Task: estimate the HSE06 result for CuIr$_7$ in Fm$\bar{3}$m, no. 225.
Answer: V/N 14 Å3/atom

Q: What does vdW-DF3-opt2 give for NbW in I4$_1$/amd, no. 141?
A: The V/N is 17 Å3/atom.

Q: What does r2SCAN give for Hg2NCl in P63/mmc?
A: The V/N is 27 Å3/atom.

Q: What does rev-vdW-DF2 give for Mo$_2$IrCo$_5$ in Amm2, no. 38?
A: The V/N is 12 Å3/atom.

Q: What does r2SCAN give for ZnHfO$_3$ in R$\bar{3}$, no. 148 (at 6 GPa)?
A: The V/N is 11 Å3/atom.

Task: estimate the PET-OMat-S (machine-learned potential) result for Zr2HfCu3 in P4/mmm.
Answer: V/N 17 Å3/atom

Q: What does PBEsol give for IrAl$_8$ in I4/mmm, no. 139 (-0.75% isotropic strain within the (110) plane)?
A: The V/N is 15 Å3/atom.

Task: estimate the PBEsol result for GdIG (Gd$_3$Fe$_5$O$_{12}$) (remark: doubtful: the run may have ended in a false, metastable or unconverged electronic or spin state).
Answer: V/N 11 Å3/atom
In the lab, Gd3Fe5O12 (Ia-3d) shows a volume of 12.03 Å³/atom (diffraction).

Task: estimate the r2SCAN+rVV10 result for Ag2 Br6 W1 in R-3.
Answer: V/N 27 Å3/atom

Q: What does HSE06 give for Ta$_4$V$_5$ in I4/mmm, no. 139?
A: The V/N is 15 Å3/atom.

Task: estimate the SevenNet-0 (machine-learned potential) result for Fe$_2$Ni$_3$Cu in P4/mmm, no. 123 (+0.75% isotropic strain within the (110) plane).
Answer: V/N 11 Å3/atom

Q: What does MACE-MPA-0 (machine-learned potential) give for Fe2Pt5Ni3 in C2/m (+1% uniaxial strain along [010])?
A: The V/N is 14 Å3/atom.

Task: estimate the rev-vdW-DF2 result for Ga$_5$N$_4$Sb in R3m, no. 160 (+1% isotropic strain within the (0001) plane).
Answer: V/N 15 Å3/atom

Q: What does PBEsol give for Ti$_2$W$_2$C$_3$ in R$\bar{3}$m, no. 166?
A: The V/N is 11 Å3/atom.

Task: estimate the PET-OMAD-S (machine-learned potential) result for Hg$_2$GeTe$_4$ in I$\bar{4}$2m, no. 121.
Answer: V/N 34 Å3/atom

Task: estimate the PET-MAD-S 1.6 (machine-learned potential) result for In$_2$Al$_3$As$_3$Sb$_2$ in Imm2, no. 44.
Answer: V/N 27 Å3/atom

Task: estimate the PBEsol result for ZrCu$_2$Sn in P6$_3$/mmc, no. 194 (-1.2% isotropic strain within the (0001) plane).
Answer: V/N 16 Å3/atom

Task: estimate the HSE06 result for SrPdF6 in R-3m.
Answer: V/N 13 Å3/atom

Q: What does r2SCAN give for In8N7Sb in P-4m2?
A: The V/N is 17 Å3/atom.

Q: What does PBEsol give for CoPtNi$_2$Si$_4$ in Pm, no. 6 (uniaxially strained by +1% along [100])?
A: The V/N is 13 Å3/atom.

Task: estimate the HSE06 result for Cu5CoPd3Pt in Pmm2.
Answer: V/N 13 Å3/atom

Task: estimate the HSE06 result for Rb$_2$CaMgSb$_2$ in P$\bar{4}$m2, no. 115 (uniaxially strained by -1% along [001]).
Answer: V/N 37 Å3/atom

Task: estimate the TPSS result for aluminum antimonide in R$\bar{3}$m, no. 166 (at 4 GPa).
Answer: V/N 21 Å3/atom
In the lab, AlSb (F-43m) at ambient pressure shows a volume of 28.86 Å³/atom (diffraction).

Task: estimate the PBEsol result for Fe6Cu3PdIr2 in P4/mmm.
Answer: V/N 12 Å3/atom

Task: estimate the PET-MAD-S 1.6 (machine-learned potential) result for Pt$_2$PbGe$_2$ in P6$_3$/mmc, no. 194.
Answer: V/N 20 Å3/atom

Task: estimate the MACE-MPA-0 (machine-learned potential) result for PuBi in Fm-3m.
Answer: V/N 34 Å3/atom

Task: estimate the PBEsol result for Y$_4$Co$_2$Sn$_5$ in C2/m, no. 12.
Answer: V/N 22 Å3/atom

Q: What does r2SCAN give for Sr$_2$PtCu in P6$_3$/mmc, no. 194 (+3% isotropic strain within the (0001) plane)?
A: The V/N is 34 Å3/atom.

Q: What does PET-OMat-S (machine-learned potential) give for KTlBiH in P3m1, no. 156?
A: The V/N is 32 Å3/atom.

Q: What does HSE06 give for ReMoPBi$_3$ in Cm, no. 8?
A: The V/N is 21 Å3/atom.

Task: estimate the PBEsol result for In$_3$S$_4$ in P$\bar{4}$3m, no. 215.
Answer: V/N 27 Å3/atom
In experiments on In3S4 (Fd-3m), the volume is 22.02 Å³/atom (diffraction).

Q: What does r2SCAN give for yttrium arsenate in P2$_1$/c, no. 14?
A: The V/N is 11 Å3/atom.
In experiments on YAsO4 (I41/amd), the volume is 12.40 Å³/atom (diffraction).